We ran r2SCAN on BaCa₂MgSi₂O₈ [#164] and found that its lattice constant a is 5.430 Å, its lattice constant c is 6.784 Å, its density is 4.083 g/cm³ and its mean distance to the nearest neighbour is 1.823 Å.
When C₁₀H₈Cl₂F₂N₂Pt [#2] (at 1 GPa) is calculated with r²SCAN+D3(BJ), the lattice constant a is 6.542 Å, the lattice constant b is 6.935 Å, the lattice constant c is 7.363 Å, the density is 2.825 g/cm³, the mean distance to the nearest neighbour is 1.277 Å and the shortest distance from Pt to its first shell of neighbours is 2.006 Å. Experimentally, C10H8Cl2F2N2Pt (P-1) has a = 6.956, b = 7.019, c = 7.63 Å (150 K, diffraction structure determination, on the paper's own axes).
When SrMg₂Hg₆ [#71] (+2.4% biaxial strain in the (001) plane) is calculated with r2SCAN, the lattice constant a is 3.966 Å, the lattice constant b is 8.516 Å, the lattice constant c is 13.67 Å, the density is 9.640 g/cm³, the mean distance to the nearest neighbour is 2.936 Å and the shortest distance from Hg to its first shell of neighbours is 2.851 Å.
When NaMgSb [P4/nmm] (-2% uniaxial strain along [110]) is calculated with PBEsol, the lattice constant a is 4.587 Å, the lattice constant c is 7.649 Å, the density is 3.490 g/cm³, the mean distance to the nearest neighbour is 2.979 Å, the shortest distance from Na to its first shell of neighbours is 3.168 Å and the longest distance from Na to its first shell of neighbours is 3.950 Å. In experiments on unstrained NaMgSb (P4/nmm), a = 4.653, c = 7.64 Å (diffraction).
When CrPt₅ [#6] (-1.2% uniaxial strain along [010]) is calculated with PBEsol, the lattice constant a is 2.747 Å, the lattice constant b is 4.500 Å, the lattice constant c is 7.225 Å, the density is 19.45 g/cm³, the mean distance to the nearest neighbour is 2.681 Å and the shortest distance from Pt to its first shell of neighbours is 2.638 Å.
When WMoS₄ [#187] (P-6m2 order with 0% unlike pairs) is calculated with HSE06+D3, the lattice constant a is 3.139 Å, the lattice constant c is 12.51 Å, the density is 6.345 g/cm³ and the mean distance to the nearest neighbour is 2.386 Å.
When Ga₄AlP₃Sb₂ [#44] is calculated with r2SCAN, the lattice constant a is 4.052 Å, the lattice constant b is 4.056 Å, the lattice constant c is 28.63 Å, the density is 4.533 g/cm³ and the mean distance to the nearest neighbour is 2.462 Å.
When PbBiAsO₅ [#2] is calculated with HSE06, the lattice constant a is 6.131 Å, the lattice constant b is 7.176 Å, the lattice constant c is 7.155 Å, the density is 7.046 g/cm³ and the mean distance to the nearest neighbour is 1.873 Å.
When Mg₃Pb₄S₇ [#166] (at 6 GPa) is calculated with r2SCAN, the lattice constant a is 3.838 Å, the lattice constant c is 68.78 Å, the density is 6.392 g/cm³, the mean distance to the nearest neighbour is 2.734 Å, the shortest distance from S to its first shell of neighbours is 2.592 Å and the longest distance from S to its first shell of neighbours is 2.898 Å.
When Ga₇N₃As₃Sb [#44] is calculated with r2SCAN, the lattice constant a is 3.666 Å, the lattice constant b is 3.725 Å, the lattice constant c is 36.84 Å, the density is 5.787 g/cm³, the mean distance to the nearest neighbour is 2.217 Å and the shortest distance from As to its first shell of neighbours is 2.377 Å.